Computed values

r2SCAN+D4 gives a nanosheet of beta-GaSe (3 layers) an E$_{vac}$ − E$_{CBM}$ of 3.82 eV. When GaSe (phase not stated) is measured, the electron affinity is 3.35 eV.
PBE+D3 gives neutral Li at an interstitial site (Li$_{i}$) in β-H$_{2}$CdO$_{2}$ (30-atom cell, from the pure elements) (remark: doubtful: it includes the strain energy of another functional's geometry) a formation energy E$_{f}$ of -0.76 eV.
r2SCAN+D4 gives the ordered Ga$_{0.2}$Al$_{0.8}$As (010) surface (space group #8) (6.0 Å film) (remark: doubtful: it includes the strain energy of another functional's geometry) a surface energy σ of 0.99 J m-2.
DFT (PBEsol) gives substitutional Ta on the Nb site (TaNb) in NbC (space group #139) (under -0.8% of biaxial strain in the (001) plane, 1 in 16) a D(E) averaged from about 0.4 eV below to about 0.4 eV above E$_{F}$ of 0.352 states/eV per atom.
DFT (r2SCAN) gives a neutral Ge-on-Zn antisite (GeZn) in chalcopyrite-type ZnGeP$_{2}$ (32-atom cell) an average outward relaxation of the first-neighbor shell around the defect of 0.013 Å and a maximum host-atom displacement of 0.033 Å.
vdW-DF-cx gives a neutral In-on-P antisite (InP) (next to 6 In) in AlIn$_{2}$P$_{3}$ (space group #164) (24-atom cell) a D(E) averaged from about 0.4 eV below to about 0.4 eV above E$_{F}$ of 0.331 states/eV per atom.
DFT (PBE) gives the (001) surface of brezinaite (Cr3S4) (space group C2/m) (16.2 Å film) a net magnetization of 1.21 μ_B/atom.
DFT (PBE) gives the CoRh (11$\bar{2}$0) surface (space group #187) (3.9 Å film) a vacuum work function of 4.10 eV.
r2SCAN+D4 predicts that the (11-20) surface of anti-CdCl2-type Cs2O (space group R-3m) (6.2 Å film) has an E$_{vac}$ − E$_{CBM}$ of 1.21 eV. In the lab, Cs2O (R-3m) shows an electron affinity of 0.6 eV (n-type).
hybrid DFT (HSE06) gives ordered Ga$_{0.5}$Al$_{0.5}$As$_{0.5}$P$_{0.5}$ (space group #8) a theoretical band-gap energy of 2.18 eV.
DFT (PBEsol) predicts that neutral H at an interstitial site (H$_{i}$) in monoclinic ZrO$_{2}$ (24-atom cell, Zr-rich) (remark: doubtful: it includes the strain energy of another functional's geometry) has a formation energy E$_{f}$ of 1.75 eV.
DFT (PBEsol) predicts that the Al$_{3}$Ni$_{2}$Co (010) surface (space group #11) (6.0 Å film) has a vacuum work function of 4.91 eV.
DFT (PBE) gives a neutral Zr-on-Pb antisite (ZrPb) (site 2 of 2) in Ti$_{2}$ZrPb$_{3}$O$_{9}$ (space group #25) (30-atom cell, from the pure elements) a formation energy E$_{f}$ of -2.13 eV.
rVV10 predicts that a nanosheet of GeTiO$_{3}$ (space group #148) (1 layer) has a cleavage energy of 0.30 J m-2.
DFT (PBEsol) gives a sheet of 2H-WS2 (space group P63/mmc) (4 layers) a theoretical band-gap energy of 1.11 eV. When WS2 (2H monolayer, P63/mmc) is measured, the optical gap is 1.95 eV (monolayer, film, 280 K, photoluminescence).
DFT (PBEsol) predicts that the Ni$_{2}$Ge (10$\bar{1}$0) surface (space group #194) (6.9 Å film) has a vacuum work function of 4.80 eV.
DFT (LDA) gives the CdGeP$_{2}$ (11$\bar{2}$0) surface (space group #160) (6.0 Å film) a D(E) averaged from about 0.2 eV below to about 0.2 eV above E$_{F}$ of 0.361 states/eV per atom.
DFT (PBE) predicts that Zn$_{2}$CdSSe$_{2}$ (space group #8) has a unit-cell edge length a of 13.57 Å, a length of lattice vector b of 4.065 Å, a c of 5.797 Å, a density of 4.966 g/cm3, an average nearest-neighbor distance ⟨d$_{NN}$⟩ of 2.440 Å and a lattice parameter β (conventional cell) of 115.0 °.
DFT (LDA) gives the (100) surface of YVAl6 (space group I4mm) (6.0 Å film) a vacuum work function of 4.23 eV.
DFT (LDA) gives the ordered Na$_{2}$Zn$_{0.5}$Cd$_{0.5}$S$_{2}$ (001) surface (space group #23) (21.8 Å film) a VBM depth below vacuum of 5.04 eV.
DFT (LDA) predicts that the Zn$_{3}$CuAg (11$\bar{2}$0) surface (space group #156) (4.2 Å film) (remark: doubtful: it includes the strain energy of another functional's geometry) has a surface energy σ of 1.33 J m-2.
PET-OMat-S (machine-learned potential) predicts that the (110) surface of BaFe2S3 (space group Cmcm) (6.8 Å film) has a surface energy σ of 0.20 J m-2.
DFT (LDA) predicts that MoTaGeSi$_{3}$ (space group #99) has a unit-cell edge length a of 3.237 Å and a c of 8.046 Å.
DFT (PBE) predicts that the (001) surface of RuTe2 (space group Pa-3) (9.7 Å film) has a VBM depth below vacuum of 4.76 eV.